DFT results

compound	symmetry	case	functional	remark	result	measured
intermetallic Pt2Pd4In(100) surface	C2/m	8.6 Å thick layer	GGA-PBEsol	-	density of states within about 0.2 eV of the Fermi level 1.236 states/eV per atom	-
barium calcium germanide BaCa3Ge2	Pmc21	(110) slab, 8.6 Å thick layer	r2SCAN meta-GGA	-	calculated band gap 0.40 eV	-
intermetallic Pd4Sn	Fdd2	neutral V_Pd (13-fold site), 30-atom host supercell, Pd-rich regime	r2SCAN meta-GGA	-	formation energy 0.97 eV	-
intermetallic Ba3In2Bi4	-	slab cut parallel to the (010) plane, slab thickness of about 7 Å, indexed in the ordered cell, In atoms nearest the surface replaced with Tl	GGA-PBEsol	-	density of states within about 0.2 eV of the Fermi level 0.334 states/eV per atom	-
Sc5AsSe4	Immm	neutral As_Se (site 1 of 2), 30-atom simulation cell, with respect to the elemental phases	N12	doubtful: it includes the strain energy of another functional's geometry	formation energy 0.23 eV	-
silver rhodium bromide Ag2RhBr6	P-31m	atomically thin sheet, thickness 1 layer	r2SCAN+D3(BJ)	-	density of states within about 0.2 eV of the Fermi level 1.200 states/eV per atom	-
intermetallic SrPd3CuAg	P63/mmc	-	HSE06 hybrid DFT	-	calculated band gap 0.00 eV	-
Hf2Zr2Se3STe4	Cm	-	rev-vdW-DF2	-	formation energy -1.13 eV/atom	-
zirconium manganese germanide ZrMnGe	I4/mmm	-	PBEsol+DMFT	-	largest lasting moment of a d shell in the paramagnet 3.190 μB; largest instantaneous moment of a d shell 3.445 μB	-
Cu2HfSe2Te	C2/m	(110) surface, 3.8 Å film	r2SCAN meta-GGA	-	ionization energy 5.57 eV	-
intermetallic YbHg2(10-11) surface	P6/mmm	10.6 Å thick layer	HSE03	doubtful	density of states within about 0.2 eV of the Fermi level 0.629 states/eV per atom	-
Fe3AlGe	R-3m	(10-11) surface, 16.8 Å film	r2SCAN meta-GGA	doubtful	surface energy 1.78 J/m2	-
intermetallic Ru4BeSn7	Imma	far configuration	HSE06 hybrid DFT	doubtful: it includes the strain energy of another functional's geometry	interaction energy of the pair (negative for attraction) -0.175 eV	-
Sc5O2	P-1	V substituting for Sc (site 3 of 3), 1 in 20	HSE06 hybrid DFT	-	substitution energy 1.18 eV	-
Nb2Pt	P4/nmm	-	HSE06 hybrid DFT	-	calculated band gap 0.00 eV	Nb2Pt (P42/mnm): band gap 0 eV (a metal, no gap)
rubidium lithium chromium iodide Rb2LiCrI6	-	slab cut parallel to the (10-10) plane, thickness ≈ 14 Å, indices referred to the ordered cell	r2SCAN meta-GGA	-	electron affinity 4.03 eV	-
intermetallic TiNbVSn(110) surface	F-43m	6.8 Å thick layer	PBEsol+DMFT	-	largest lasting moment of a d shell in the paramagnet 1.593 μB; largest instantaneous moment of a d shell 2.478 μB; mass enhancement of the quasiparticles 1.940	-
intermetallic Mg6CuGa2	P-62m	neutral V_Mg (12-fold site), 27 atoms/cell	r2SCAN meta-GGA	-	density of states within about 0.4 eV of the Fermi level 0.348 states/eV per atom	-
intermetallic Nb2VRh	P42/mmc	W_V, sublattice concentration 1/8	r2SCAN meta-GGA	-	lattice constant a 5.053 Å; lattice constant c 5.007 Å; mean distance from the doped site to its 14 nearest neighbours 2.938 Å; change in volume per atom 0.367 %	-
intermetallic Rb3KNa2Bi2	P3m1	Te_Bi (site 1 of 2), sublattice concentration 1/8	DFT-LDA	doubtful: it includes the strain energy of another functional's geometry	substitution energy -0.92 eV	-
PbSnSSe	Cm	Te_Se (next to 2 Pb and 3 Sn), sublattice concentration 1/6	DD-PBE0+SOC	-	calculated widest gap near the Fermi level 0.828 eV; calculated gap between filled and empty levels 0.828 eV	-
Nb3WMo2	Cmmm	(100) surface, 9.0 Å film	r2SCAN+SOC	doubtful: the cells may differ in a second way, such as a distortion that only some of them made, so their differences needn't come from the stated change	work function 4.49 eV	-
GaAl5As3Sb3	Pm	neutral Sb_Ga, 48 atoms/cell	vdW-DF3-opt2	-	calculated gap between filled and empty levels 0.168 eV	-
CdZnSe2	I-42d	-	EV93	-	calculated widest gap near the Fermi level 1.527 eV; calculated gap between filled and empty levels 1.527 eV	CdZnSe2 (alloy, F-43m): band gap 2.1 eV (experimental value quoted from Adachi's 2009 compilation)
Ag2GeSTe2(010) surface	Cmc21	7.3 Å thick layer	PET-OMAD-S (machine-learned potential)	-	surface energy 0.14 J/m2	-
La8As3P3N	R-3m	-	r2SCAN meta-GGA	-	lattice constant a 8.507 Å; lattice constant c 21.02 Å	-
zirconium mercury sulfide ZrHgS2	C2/c	(100) slab, 12.4 Å thick layer	r2SCAN meta-GGA	doubtful	ionization energy 5.24 eV	-
intermetallic FeGa4	Im-3m	neutral V_Fe, 25 atoms/cell	r2SCAN meta-GGA	-	mean outward shift of the defect site's first shell of neighbours -0.090 Å; largest shift of a host atom 0.092 Å	-
titanium manganese selenide TiMnSe4	C2/m	-	r2SCAN+rVV10	-	mean spacing of the layers 5.994 Å	-
intermetallic MoCoGa	F-43m	Mn_Co, sublattice concentration 1/8	TM	doubtful: it includes the strain energy of another functional's geometry	substitution energy 1.02 eV	-
Ta3MoS6Se2	Imm2	N_S (site 2 of 3), sublattice concentration 1/12	r2SCAN+D3(BJ)	-	lattice constant a 3.299 Å; lattice constant b 24.53 Å; lattice constant c 5.741 Å; mean distance from the doped site to its 3 nearest neighbours 2.019 Å; change in volume per atom -0.975 %	-
D022 TaAl3	I4/mmm	V substituting for Ta, 1 in 9	r2SCAN meta-GGA	-	density of states within about 0.4 eV of the Fermi level 0.172 states/eV per atom	-